Computed values

Ti6PtAs2 [P-62m] | r2SCAN | heat of formation: -0.87 eV atom⁻¹
CaF2-type NiSi2 | vdW-DF-cx | average volume per atom: 13.4 Å³ per atom [expt.: volume = 13.17 Å³/atom (diffraction)]
Lu4N2O3 [C2/m] | PBEsol | static ε_r: 20.1
rhombohedral MoWTaN3 [#146] | PBEsol | density of states within about 0.2 eV of the Fermi energy: 0.477 states/eV per atom | Voigt–Reuss–Hill shear modulus: 202.6 GPa | Young's modulus (Voigt–Reuss–Hill average): 516.2 GPa | single-crystal elastic constant C11: 656.6 GPa | single-crystal elastic constant C12: 199.6 GPa | single-crystal elastic constant C13: 237.2 GPa
orthorhombic Cd2MgSSe2 [#36] | PBEsol | hole effective mass m_h* harmonically averaged over directions: 0.381 m_e | Voigt–Reuss–Hill shear modulus: 15.54 GPa | Young's modulus (Voigt–Reuss–Hill average): 42.49 GPa | Poisson's ratio (Hill): 0.367 | longitudinal sound velocity v_l (polycrystalline): 3.991 km/s | polycrystalline shear wave velocity: 1.830 km/s
K3Ag3AsP [R3m] | r2SCAN | static ε_r: 12.2
monoclinic ZrS3 [#11] | HSE06+D3(BJ) | theoretical band-gap energy: 1.89 eV [expt.: optical gap = 2.2 eV (ZrSe3 type, optical absorption)]
orthorhombic InZn2NO2 [#36] | r2SCAN+rVV10 | average volume per atom: 12.9 Å³ per atom
CsAlSeS [Ama2] | PBEsol | average volume per atom: 35.0 Å³ per atom
rhombohedral AuK2Cs3Sb2 [#166], biaxial ε_∥ = +1.2%, (0001) plane | r2SCAN (remark: without LO-TO splitting) | highest phonon wavenumber at q = 0 (without LO–TO splitting): 161 cm⁻¹
cubic SnInCu [#216] | LDA | lowest Γ-point phonon frequency excluding acoustic modes (imaginary reported as negative): 125.9 cm⁻¹
CaCuF4 [P21/c] | HSE06 | average of the 6 shortest interatomic distances from the Ca site: 2.266 angstrom
tetragonal Pd2NiMg [#123] | MS1 | theoretical band-gap energy: 0.00 eV
tetragonal Au4Rb6BrCl [#139] | PBEsol | average volume per atom: 32.4 Å³ per atom
rhombohedral Al5PSb4 [#160] | LAK | hole effective mass m_h* harmonically averaged over directions: 0.229 m_e
tetragonal Cs2SbOCl5 [#107] | r2SCAN (remark: without LO-TO splitting) | highest phonon wavenumber at q = 0 (without LO–TO splitting): 776 cm⁻¹
tetragonal AgO [#131] | r2SCAN | heat of formation: -0.15 eV atom⁻¹ [expt.: AgO (P21/c): formation enthalpy = -12 kJ/mol (at 298 K)]
monoclinic Fe10TiHf [#12] | PET-OMat-S (machine-learned potential) | Voigt–Reuss–Hill shear modulus: 64.56 GPa | Young's modulus (Voigt–Reuss–Hill average): 170.9 GPa | highest Gamma-point phonon wavenumber of the calculated cell: 293.6 cm⁻¹ | TiFe5–HfFe5 mixing energy (Cmmm endmembers as reference): 6.099 meV atom⁻¹ | Poisson's ratio (Hill): 0.324 | longitudinal sound velocity v_l (polycrystalline): 5.316 km/s
monoclinic ZnRhMg [#6] | HISS | theoretical band-gap energy: 0.00 eV
tetragonal GaAuSr4 [#123] | r2SCAN | a-axis lattice constant: 3.891 angstrom | unit-cell parameter c: 14.62 angstrom | density: 4.631 g/cm3 | average nearest-neighbor distance: 3.315 angstrom
monoclinic Al2Ag2TeSe3 [#6] | r2SCAN | average volume per atom: 26.6 Å³ per atom
cubic MgO2 [#205], -1.5% [001] uniaxial strain | DD-r2SCANH | theoretical lowest direct bandgap: 9.101 eV [expt.: MgO2 (Pa-3): optical gap = 4.41 eV (nanostructure, UV-Vis absorption)]
BaMg2AgAu [I4mm] | PBEsol | bulk resistivity × MFP, basal plane: 14.59 10⁻¹⁶ Ω m² | out-of-plane (c-axis) ρλ product: 18.00 10⁻¹⁶ Ω m² | Poisson's ratio (Hill): 0.335 | longitudinal sound velocity v_l (polycrystalline): 3.248 km/s | polycrystalline shear wave velocity: 1.617 km/s | Debye temperature from elastic constants: 184.7 K
triclinic Hf2Se4I3Br [#1] | vdW-DF-cx (remark: doubtful: it includes the strain energy of another functional's geometry) | heat of formation: -1.15 eV atom⁻¹